Simulation summary

cubic hafnium(IV) oxide (space group Fm3̄m, #225) by GW (G₀W₀@PBE) => theoretical smallest direct gap 5.273 eV; vs observed: HfO2 (phase not stated): smallest direct gap 5.9 eV
monoclinic SrSn₃O₄ (space group Cm, #8) by HSE03 => theoretical smallest direct gap 1.222 eV
Li6NBr3 (space group Fm-3m), at 16 GPa by GW (G₀W₀@PBE) => theoretical smallest direct gap 3.686 eV
orthorhombic silver aluminium oxide, (010) biaxial strain, ε = -1.2% by HSE06@PBE => theoretical smallest direct gap 2.652 eV
monoclinic Ba₂Al₄AsP₃ (space group P2₁, #4), -0.5% strain applied along the [100] axis by HSE06 hybrid DFT => theoretical smallest direct gap 1.665 eV
monoclinic Zn₂SnGeN₄ (space group Pc, #7), +2% strain applied along the [100] axis by HSE06@PBE => theoretical smallest direct gap 1.928 eV
hexagonal InGaSe₂ (space group P6̄m2, #187), (0001) biaxial strain, ε = +0.8% by GLLB-SC => theoretical smallest direct gap 1.079 eV
B20 ruthenium monosilicide by vdW-DF-cx => theoretical smallest direct gap 0.315 eV; vs observed: band gap 0.26 eV (electrical transport)
wurtzite indium monophosphide, (0001) biaxial strain, ε = +1% by GW (G₀W₀@PBE) => theoretical smallest direct gap 1.320 eV; vs observed: InP (P63mc): band gap 1.42 eV (nanostructure, 300 K, photoluminescence)
Ge4SSe3 (space group Pm), at 4 GPa by DFT-LDA => theoretical smallest direct gap 0.733 eV
ramsdellite manganese(IV) oxide, (001) biaxial strain, ε = -1.5% by PBE+U => theoretical smallest direct gap 1.863 eV; vs observed: unstrained MnO2 (P42/mnm): band gap 0.26 eV (powder)
SrTiO3 (space group Amm2), +3% uniaxial strain along [001] by B3LYP => theoretical smallest direct gap 4.694 eV; vs observed: unstrained SrTiO3 (cubic perovskite, Pm-3m): smallest direct gap 3.77 eV (single crystal, 300 K, spectroscopic ellipsometry)
orthorhombic hafnium zirconate (space group Cmmm, #65) by GW (G₀W₀@PBE) => theoretical smallest direct gap 5.317 eV
tetragonal lithium indate, (001) biaxial strain, ε = -1.2% by AM05 => theoretical smallest direct gap 2.338 eV
cubic Si₇Ge (space group P4̄3m, #215) by rSCAN => theoretical smallest direct gap 0.590 eV
rhombohedral MgZn₄S₅ (space group R3m, #160) by DFT (PBEsol) => theoretical smallest direct gap 2.158 eV
tetragonal CrTeO₆ (space group P4mm, #99), under 10 GPa by DFT (PBEsol) (remark: doubtful: the gap is so narrow that the bands may be crossed or inverted) => theoretical smallest direct gap 0.064 eV
WMoSe4 (space group P-6m2) by GW (G₀W₀@PBE) => theoretical smallest direct gap 1.765 eV; vs observed: WMoSe4 (alloy, P63/mmc): smallest direct gap 1.56 eV (optical absorption at room temperature)
cubic Ca₃GeS (space group Pm3̄m, #221) by HSE06 hybrid DFT => theoretical smallest direct gap 0.539 eV
trigonal Zn₂SeTe (space group P3m1, #156), (112̄0)-plane biaxial strain: +1.5%, cell clamped out of plane by HSE06@PBE => theoretical smallest direct gap 1.072 eV; vs observed: unstrained ZnSe0.5Te0.5 (alloy, F-43m): band gap 2.12 eV
orthorhombic silicon(IV) oxide (space group Ima2, #46), (001) biaxial strain, ε = -0.8% by GLLB-SC => theoretical smallest direct gap 10.54 eV; vs observed: unstrained SiO2 (P42/mnm): optical gap 8.75 eV (single crystal, 290 K, optical absorption threshold)
monoclinic HfPtS₂Se₂ (space group Pm, #6), -3% strain along [010], no Poisson relaxation by GW (G₀W₀@PBE) => theoretical smallest direct gap 1.112 eV
tetragonal lanthanum oxytelluride (space group I4/mmm, #139), (001) biaxial strain, ε = +2% by DFT (PBE) => theoretical smallest direct gap 2.211 eV
tetragonal KNaMgF₄ (space group I4mm, #107), (001) biaxial strain, ε = -1.2% by mBJ => theoretical smallest direct gap 10.87 eV